Computed values

* InGaAl2O6 (Cm), -1% uniaxial strain along [100]: HSE06@PBE calculated minimum direct band gap 3.852 eV
* PbHfO2S (#25): DFT-PBEsol calculated minimum direct band gap 1.375 eV
* GeBr2, two-dimensional crystal: DFT-PBEsol calculated minimum direct band gap 2.763 eV
* In2GaAlN4 (#6), +5.4% [001]/[010] shear strain: HSE06@PBE calculated minimum direct band gap 1.775 eV
* pyrite-type MgTe2 (Pa-3): PBE+D3 calculated minimum direct band gap 1.058 eV
* 27R-SiC (#160), ε_[0001] = +4.5%, uniaxial: DFT-HSE06 calculated minimum direct band gap 4.112 eV; vs experimental value: unstrained SiC (3C, F-43m): smallest direct gap = 6.0 eV (298 K)
* rutile FeF2 (P42/mnm): HSE03 calculated minimum direct band gap 3.611 eV, highest spin magnetic moment among all atomic sites 3.724 Bohr magnetons; vs experimental value: ordered moment = 4.05 μB (for Fe, at a low temperature)
* Pb2SSe (#166): DFT-PBE calculated minimum direct band gap 0.404 eV; vs experimental value: PbS0.5Se0.5 (alloy, Fm-3m): band gap = 0.33 eV (300 K)
* GeHfO4 (#187): DFT-PBE calculated minimum direct band gap 4.419 eV
* MgZnSe2 (Cm), +2.4% uniaxial strain along [001]: DFT-PBEsol calculated minimum direct band gap 1.681 eV
* PbZrO3 (#99), same cell size and shape as PbTiO3: rev-vdW-DF2 calculated minimum direct band gap 2.630 eV
* Y2Bi2Se3Te3 (#8): PBE0@PBE calculated minimum direct band gap 2.053 eV
* ZnO (#216), biaxially strained by +3% in the (111) plane: GW (G0W0 from PBE) calculated minimum direct band gap 1.433 eV; vs experimental value: unstrained ZnO (zinc blende, F-43m): band gap = 3.27 eV
* Hf3ZrO8 (#111): GLLB-SC calculated minimum direct band gap 7.741 eV
* 1T-HfSe2: DFT-PBEsol calculated minimum direct band gap 1.302 eV; vs experimental value: smallest direct gap = 2.02 eV (1T, reflectivity)
* SiO2 (#155): GLLB-SC calculated minimum direct band gap 10.02 eV; vs experimental value: SiO2 (P42/mnm): optical gap = 8.75 eV (single crystal, 290 K, optical absorption threshold)